Tl6TeO12 (R-3): calculated and measured properties

### Volume
| source | value | notes |
|---|---|---|
| r2SCANh | 13.43 Å³/atom | calculated |
| DFT (r2SCAN) | 13.64 Å³/atom | calculated |
| r2SCAN+rVV10 | 13.48 Å³/atom | calculated |
| expt. | 13.32 Å³/atom | diffraction |